DFT results

rhombohedral MoS2, sheet, 1 layer thick by HSE06@PBE → ionization potential 6.11 eV [experiment: MoS2 (2H monolayer, P63/mmc): ionisation energy 6.02 eV (monolayer, UPS)]
Sc3GaN4 in I4/mmm, No. 139, (100) facet, d_slab = 4.5 Å by DFT-LDA → ionization potential 4.20 eV
Si5C3Ge2 in C2, No. 5, (100) facet, d_slab = 7.6 Å by r2SCAN meta-GGA (remark: doubtful: the cells may differ in a second way, such as a distortion that only some of them made, so their differences needn't come from the stated change) → ionization potential 4.49 eV
fluorite SrF2, (110) facet, d_slab = 6.0 Å by DFT (PBEsol) → ionization potential 6.24 eV [experiment: SrF2 (Fm-3m): ionisation energy 10.96 eV (printed as work function, Fermi energy plus half the gap)]